First-principles data

Within DFT (r2SCAN), orthorhombic In3Al3AsSb5 in Pmm2 (+1% (001) biaxial strain) is found to have a volume of 31.3 Å^3/atom.
trigonal titanium molybdenum platinum sulfide TiMo2PtS8 in P3m1 was studied in PBE+D3(BJ), where its volume equals 17.7 Å^3/atom.
W3MoB8 in P3m1 (+0.8% uniaxial strain along [0001]) was studied in MACE-MPA-0 (machine-learned potential), where its volume equals 9.3 Å^3/atom.
Within Stillinger-Weber (force field), monoclinic ordered HgS0.5Se0.5 in Cm is found to have a volume of 26.6 Å^3/atom.
RbLiS in P63/mmc was studied in PET-OMAD-S+D3(BJ) (machine-learned potential), where its volume equals 22.8 Å^3/atom. Measurements on RbLiS (P4/nmm) find a volume of 23.67 Å³/atom (diffraction).
WPtS4 in R3m was studied in PBE+D3(BJ), where its volume equals 18.0 Å^3/atom.
Within DFT-PBE, Sr3Co8Tl2Sn in Pnnm is found to have a volume of 19.9 Å^3/atom.
monoclinic zirconium niobium palladium silicide ZrNb2PdSi4 in Pm was studied in DFT-PBEsol, where its volume equals 15.5 Å^3/atom.
rock-salt NaI (P = 1.5 GPa) was studied in PW91, where its volume equals 32.0 Å^3/atom. Measurements on NaI (Fm-3m) at ambient pressure find a volume of 33.90 Å³/atom (diffraction).
Within PET-OMAD-S+D3(BJ) (machine-learned potential), B1 MgSe is found to have a volume of 19.4 Å^3/atom.
Al2AsSb in C222 (-4.5% uniaxial strain along [100]) was studied in DFT-PBEsol, where its volume equals 25.6 Å^3/atom.
HgMnTe2 in P-4m2 (-0.75% biaxial strain in the (001) plane) was studied in DFT-PBE, where its volume equals 33.3 Å^3/atom.
Within DFT-PBEsol, tetragonal intermetallic ScTa in P4/mmm is found to have a volume of 19.5 Å^3/atom.
monoclinic InAlPAs in Pm (+1.5% strain applied along the [010] axis) was studied in DFT-PBEsol, where its volume equals 24.2 Å^3/atom.
orthorhombic tantalum sulfide Ta2S5 in Cmmm (P = 3 GPa) was studied in DFT (LDA), where its volume equals 22.3 Å^3/atom.
Within PET-MAD-S 1.6 (machine-learned potential), TlInN2 in P3m1 (-1% biaxial strain in the (10-10) plane) is found to have a volume of 16.4 Å^3/atom.
trigonal vanadium molybdenum chloride VMoCl6 in P-31m (-1% (10-10) biaxial strain) was studied in rVV10, where its volume equals 23.2 Å^3/atom.
Within DFT-PBE, monoclinic Al6P2As3Sb in Cm is found to have a volume of 23.9 Å^3/atom.
Within DFT-PBE, bcc Fe in Im-3m is found to have a volume of 11.3 Å^3/atom. Measurements on it find a volume of 11.78 Å³/atom (diffraction).
trigonal ordered ZnS0.75Se0.25 in P3m1 (+1.5% (11-20) biaxial strain) was studied in DFT-PBEsol, where its volume equals 20.4 Å^3/atom.
Li4ZnCd3As4 in P-43m (at 2 GPa) was studied in MACE-MPA-0 (machine-learned potential), where its volume equals 19.7 Å^3/atom.
Within MACE-MPA-0 (machine-learned potential), trigonal intermetallic Rh2Ni in P-3m1 is found to have a volume of 13.3 Å^3/atom.
Within GFN1-xTB (tight binding), hexagonal MoSSe in P-6m2 (P-6m2 ordered phase, 30% dissimilar pairs) (remark: doubtful: it relaxed to a cell whose proportions differ from the given one's by over 8%) is found to have a volume of 19.0 Å^3/atom.
Within rigid-ion Morse (force field), monoclinic ordered Ge0.75Sn0.25O2 in P2/m is found to have a volume of 10.0 Å^3/atom.